Task: estimate the r2SCAN result for B5AlN4P2 (No. 146).
Answer: theoretical energy gap 2.7 eV

Q: What does HSE06 give for RbPbBr3 (No. 167)?
A: The theoretical density is 4.418 g/cc, the mean nearest-neighbour (NN) spacing is 3.102 angstrom, the a is 8.357 angstrom, the lattice constant c is 19.85 angstrom and the mean Rb-site bond distance (CN = 3) is 3.453 angstrom.

Task: estimate the r2SCAN result for Ga2Al4N3As3 (No. 8) (under uniaxial strain of +1% in the [010] direction).
Answer: a 18.57 angstrom, lattice parameter b 3.569 angstrom, lattice constant c 6.142 angstrom, theoretical density 4.429 g/cc, mean nearest-neighbour (NN) spacing 2.063 angstrom and shortest center-to-vertex distance in the As coordination polyhedron 2.306 angstrom

Q: What does r2SCAN give for Mg3RuPd2InPb2 (No. 38)?
A: The density of electronic states g(E) within roughly 0.2 eV on either side of the Fermi level is 0.428 states/eV per atom, the G_VRH is 26.20 GPa, the Young's modulus (Voigt–Reuss–Hill average) is 71.44 GPa, the ν_VRH is 0.364, the longitudinal wave velocity of the polycrystalline aggregate is 3.743 km/s and the isotropic aggregate VS is 1.733 km/s.

Q: What does rSCAN give for Zr4GaB (No. 124) (constrained to the Ta4GaB lattice) (remark: doubtful: the average over energy may be far from the value at the Fermi level itself, and can even change the other way)?
A: The density of electronic states g(E) within roughly 0.4 eV on either side of the Fermi level is 0.788 states/eV per atom.

Q: What does HSE06 give for YCu2Sn2 (No. 129) (ε_biax = -2% in the (001) plane) (remark: doubtful)?
A: The strain energy Es is 6.482 meV/atom.

Q: What does PBEsol give for Na3Cu3P2S8 (No. 1)?
A: The electron band mass is 0.30 m_0.

Task: estimate the HSE06 result for Gd3SnN (No. 221) (remark: doubtful: it includes the strain energy of another functional's geometry).
Answer: formation energy per atom -1.1 eV per atom

Q: What does r²SCAN-L give for Ag2CeN2 (No. 164)?
A: The cell volume per atom is 15 A^3/atom.

Q: What does TM give for LiNbPt2 (No. 123)?
A: The cell volume per atom is 14 A^3/atom.

Task: estimate the LDA result for ZnSnS3 (No. 148).
Answer: electron band mass 0.12 m_0

As measured, BaHgSn (P63/mmc) has a volume of 33.17 Å³/atom (diffraction).
Q: What does SG4 give for BaHgSn (P63/mmc)?
A: The cell volume per atom is 32 A^3/atom.

Task: estimate the mBJ result for SrTiV2O8 (C2/m).
Answer: theoretical energy gap 3.3 eV

Q: What does HSE06 give for Mg2RhAl3 (R-3m) (at 10 GPa)?
A: The bulk modulus K is 139 GPa.

Task: estimate the PBEsol+DMFT result for Hf2NbMo3 (No. 166).
Answer: long-time d-shell moment in the paramagnet (maximum over sites) 0.059 μB, maximum equal-time d-shell moment 1.764 μB and quasi-particle mass in units of the bare band mass 1.066

Q: What does PBEsol give for Mn3Fe7Pt2Pd2 (P4mm) (remark: not the ground state; doubtful)?
A: The formation energy per atom is 0.1 eV per atom.

Task: estimate the CHGNet 0.3.0 (machine-learned potential) result for Ti2CN (C2/m) (+3% uniaxial strain along [100]).
Answer: strain energy Es 6.049 meV/atom and stress along the uniaxial loading direction (positive for tension) 6.710 GPa

Q: What does r²SCAN+rVV10 give for SiS2 (No. 205) (remark: doubtful: it includes the strain energy of another functional's geometry)?
A: The total-energy difference E − E_C2/m is 293.2 meV/atom.

Task: estimate the r2SCAN result for In2CuCrS4 (No. 38).
Answer: density of electronic states g(E) within roughly 0.2 eV on either side of the Fermi level 0.169 states/eV per atom, electron spin polarization in an energy window around EF 54.40 % and maximum local spin moment 3.709 μB

Q: What does PBEsol give for SrPd2ZnAl (No. 119)?
A: The cell volume per atom is 19 A^3/atom.

Q: What does r²SCAN+rVV10 give for TlSbSe (No. 8)?
A: The mean Tl-site bond distance (CN = 4) is 3.185 angstrom.

Experiment gives unstrained SiC (cubic, F-43m) a smallest direct gap of 6.0 eV (300 K).
Task: estimate the r2SCAN result for 87R-SiC (No. 160) (under uniaxial strain of -0.75% in the [1-100] direction).
Answer: theoretical minimum direct energy gap 3.499 eV

Q: What does PET-MAD-S 1.6 (machine-learned potential) give for MgPb3S3Se (No. 160) (ε_biax = +3% in the (0001) plane)?
A: The strain energy Es is 11.02 meV/atom and the mean in-plane normal stress in the tension-positive convention is 2.296 GPa.

Q: What does r2SCAN give for Pd8Ga2Bi (No. 12) (constrained to the Pd8Si2Bi lattice)?
A: The density of electronic states g(E) within roughly 0.4 eV on either side of the Fermi level is 0.388 states/eV per atom.

Q: What does LDA give for WAu5 (No. 189) (remark: doubtful: it includes the strain energy of another functional's geometry)?
A: The formation energy per atom is 0.3 eV per atom.

Q: What does HSE06 give for C6H16I2N2Pd (C2/c) (at 4 GPa)?
A: The theoretical minimum direct energy gap is 2.651 eV and the hole effective mass mh* harmonically averaged over directions is 1.380 m_0.

Task: estimate the r2SCAN result for Ba2Sr2SnGeS8 (No. 6).
Answer: theoretical energy gap 2.8 eV

Q: What does PBEsol give for CaLaAuGa (No. 129)?
A: The cell volume per atom is 24 A^3/atom.

Q: What does PET-OMat-S+D3(BJ) (machine-learned potential) give for MgIn2S4 (No. 166)?
A: The formation energy per atom is -0.9 eV per atom.

Q: What does LDA give for GaGeTe3 (No. 162)?
A: The density of electronic states g(E) within roughly 0.2 eV on either side of the Fermi level is 0.130 states/eV per atom.

Q: What does r²SCAN0 give for stannite-type Ag2ZnSnS4 (at a pressure of 6 GPa)?
A: The theoretical energy gap is 2.4 eV.

Q: What does LAK give for CrTiSiC3 (No. 156)?
A: The maximum local spin moment is 2.303 μB.